Calculated properties

## As2O2Te (space group I4/mmm)
rMS-RPBEl results
mean atomic volume: 16 Å³/atom

## Li2HgGeS2Te2 (space group C2, monoclinic)
optB88-vdW results
E_form: -0.7 eV/atom

## Ga-Al-Bi compound Ga2AlBi3 (space group Pmm2, orthorhombic)
GGA-PBEsol results
remark: metallic, and in good metals electrons carry most of the heat; the lattice part leaves out scattering by electrons, so may be too high
wavenumber of the lowest-lying optical phonon at the Brillouin zone centre (negative if imaginary): 28.14 cm^-1
lattice thermal conductivity at room temperature, averaged over x, y and z: 11.41 W/(m K)
isotopically pure lattice thermal conductivity κ_pure at room temperature, averaged over x, y and z: 11.45 W/(m K)

## NaLi3B2F10 (space group C2/m, monoclinic), biaxially strained by -0.5% in the (001) plane
r²SCAN results
remark: without LO-TO splitting
highest-frequency Γ mode without LO–TO splitting: 1098 cm^-1

## NbWTe4 (niobium tungsten telluride) (space group P2/m, monoclinic)
rVV10 results
bulk modulus B: 37 GPa

## CaMgS2 (space group P4/mmm)
PET-MAD-S 1.6 (machine-learned potential) results
stiffness matrix element C44: 40.46 GPa
Poisson's ratio (Hill): 0.221
longitudinal sound speed in the polycrystalline material: 7.066 km s⁻¹
transverse sound velocity vt of the polycrystalline aggregate: 4.230 km s⁻¹
θD from elastic constants: 508.4 K

## LaCuO2 (space group C2/m)
HSE results
cell parameter a: 6.637 Å
lattice constant b: 3.832 Å
cell parameter along the c axis: 6.110 Å
D_calc: 5.377 g/cm^3
mean distance to the closest neighbouring atom: 1.972 Å
avg. distance from La to its 6 NNs: 2.441 Å

## Sb2AlAs3 (space group P-3m1, trigonal)
PET-MAD-S 1.6 (machine-learned potential) results
remark: without LO-TO splitting
highest-frequency Γ mode without LO–TO splitting: 238 cm^-1

## Ta-Co-Al compound TaCo2Al (space group Fm-3m, cubic)
EAM (force field) results
remark: without LO-TO splitting
highest-frequency Γ mode without LO–TO splitting: 277 cm^-1

## Nb3B4 (niobium boride) (space group Immm, orthorhombic), +4.5% [010]/[001] shear strain
r²SCAN results
wavenumber of the lowest-lying optical phonon at the Brillouin zone centre (negative if imaginary): 197.0 cm^-1

## rhombohedral LaAlO3, +1.5% [1-100]/[11-20] shear strain
r²SCAN results
wavenumber of the lowest-lying optical phonon at the Brillouin zone centre (negative if imaginary): 37.58 cm^-1
mean clamped-ion dielectric constant: 4.396
mean long-wavelength refractive index: 2.097
observed: unstrained LaAlO3 (R-3c): refractive index 2 (at 1240 nm, spectroscopic ellipsometry); unstrained LaAlO3 (perovskite, R-3c): electronic permittivity 4.51 (single crystal, FTIR reflectivity with factorized TO-LO fit)

## ordered Hg0.75Zn0.25Te (space group R3m, rhombohedral)
HISS results
theoretical Eg (direct): 0.644 eV